Simulation summary

formula	space group	system	theory	average volume per atom [Å^3/atom]	expt.
Mg2PbSe4	I-42m	-	PET-OMat-S (machine-learned potential)	30.4	-
Cu₃Ni	Pmm2	-	DFT (PBEsol)	11.0	-
Rb₂TeO₃	P321	(0001)-plane biaxial strain: -1.5%	hybrid DFT (HSE06)	23.2	unstrained Rb2TeO3 (C2/m): volume 22.73 Å³/atom (diffraction)
SrMnGe	P4/nmm	-1% [001] uniaxial strain	DFT (PBEsol)	23.6	unstrained SrMnGe (P4/nmm): volume 24.24 Å³/atom (diffraction)
ordered HgS₀.₈Te₀.₂	P3m1	-	DFT (r2SCAN)	27.8	-
BaAsSi	P-6m2	-	PET-OMat-S (machine-learned potential)	28.1	-
ordered In₀.₅Ga₀.₅P	R3m	-	HISS	22.6	-
ScCo3B2	P6/mmm	+3% uniaxial strain along [11-20]	r2SCAN+rVV10	10.1	unstrained ScCo3B2 (P6/mmm): volume 10.27 Å³/atom (diffraction)